Calculated properties

[MGGAC] rhombohedral WIn6O12 (#148): computed smallest direct gap = 3.089 eV
[GAM] hexagonal AlKSi (#187): computed smallest direct gap = 0.884 eV
[SG4] orthorhombic VCs3O4 (#44), on the lattice of Tl3VO4: computed smallest direct gap = 4.111 eV
[HISS] InNbO4 (C2/m): computed smallest direct gap = 6.201 eV
[N12] rhombohedral HfMgO3 (#161): computed smallest direct gap = 5.555 eV
[evGW0@r2SCAN] monoclinic TaLaBa2O6 (#12), -3% biaxial strain in the (001) plane, other dimensions held: computed smallest direct gap = 5.566 eV
[DFT (PBEsol)] rhombohedral ZnCd2BeTe4 (#160): computed smallest direct gap = 1.025 eV
[r2SCAN0] rhombohedral ordered Mg0.5Zn0.5O (#160), +3.6% biaxial strain in the (10-10) plane, other dimensions held: computed smallest direct gap = 4.130 eV [experiment: Mg0.5Zn0.5O (alloy, P63mc): band gap 4.5 eV (film)]
[EV93] ceria (CeO2), +2.4% uniaxial strain along [110], other dimensions held: computed smallest direct gap = 1.917 eV [experiment: unstrained CeO2 (fluorite, Fm-3m): smallest direct gap 3.37 eV (powder, diffuse reflectance)]
[AM05] cubic BN (#216), +1.2% uniaxial strain along [001]: computed smallest direct gap = 8.666 eV [experiment: BN (hexagonal (h-BN), P63/mmc): smallest direct gap 6.45 eV (film, doped, 300 K, photocurrent excitation spectroscopy)]
[DFT (PBEsol)] tetragonal Hg3Pb2Te5 (#119), on the lattice of Cd2Hg3Te5: computed smallest direct gap = 0.595 eV
[HSE06 hybrid DFT] rhombohedral ordered Ba0.5Sr0.5HfO3 (#146): computed smallest direct gap = 6.133 eV
[AM05] hexagonal CaSiTeO6 (#188), +3% uniaxial strain along [0001]: computed smallest direct gap = 3.591 eV
[HSE06 hybrid DFT] monoclinic ZrSn2F8 (#12), +2.4% biaxial strain in the (001) plane, other dimensions held: computed smallest direct gap = 5.322 eV
[revM06] hexagonal Mg3BN3, -3% biaxial strain in the (0001) plane, other dimensions held: computed smallest direct gap = 4.639 eV
[r2SCAN meta-GGA] NaK3S2 (P-4m2): computed smallest direct gap = 2.799 eV
[HLE17] tetragonal BeCaSi2N4 (#82): computed smallest direct gap = 4.261 eV
[DFT (PBEsol)] tetragonal PbGe2SSeTe (#107), on the lattice of Sn2PbSSeTe: computed smallest direct gap = 0.804 eV
[evGW0@r2SCAN] orthorhombic ordered Al0.8Ga0.2Sb0.8As0.2 (#44): computed smallest direct gap = 1.476 eV
[HSE06 hybrid DFT] tetragonal ordered Mg0.8Zn0.2O (#87), +1.5% biaxial strain in the (100) plane: computed smallest direct gap = 5.503 eV
[r2SCANh] In2ZrF6 (P-3m1), -3.6% biaxial strain in the (0001) plane, other dimensions held: computed smallest direct gap = 4.450 eV
[WC] rhombohedral ZnCaSe2 (#166): computed smallest direct gap = 1.529 eV
[B3PW91] tetragonal ZnAu2SiTe4 (#82): computed smallest direct gap = 0.860 eV
[HSE06 hybrid DFT] Pb2ZrTiO6 (Cm), -1.5% biaxial strain in the (010) plane: computed smallest direct gap = 3.702 eV, strain energy = 4.626 meV/atom, average in-plane stress (tensile positive) = -3.690 GPa
[DD-PBE0+SOC] monoclinic PtMgBaO3 (#12): computed smallest direct gap = 2.965 eV
[HSE06+D3(BJ)] Sn3GeS2Se6 (P3m1): computed smallest direct gap = 1.169 eV, orientationally averaged effective hole mass (harmonic average) = 0.661 m_0
[r2SCAN+rVV10] Zr4Fe2Pd2Bi3Sb (C2): computed smallest direct gap = 1.053 eV
[HSEsol] SrPdF6 (Fm-3m), +2% biaxial strain in the (001) plane: computed smallest direct gap = 4.582 eV, strain energy = 6.381 meV/atom, average in-plane stress (tensile positive) = 2.463 GPa
[HSE06 hybrid DFT] hexagonal Ga2CuNaO4 (#187) (remark: doubtful): computed smallest direct gap = 2.130 eV
[SCAN0] orthorhombic ordered Ga0.75Al0.25As0.25Sb0.75 (#25), +2.4% biaxial strain in the (100) plane, other dimensions held: computed smallest direct gap = 1.164 eV
[r2SCAN+SOC] rhombohedral InScNa2Cl6 (#146), on the lattice of Na2ScInBr6: computed smallest direct gap = 3.558 eV
[DFT-LDA] tetragonal CdRb2F4 (#139), -0.8% biaxial strain in the (001) plane: computed smallest direct gap = 4.891 eV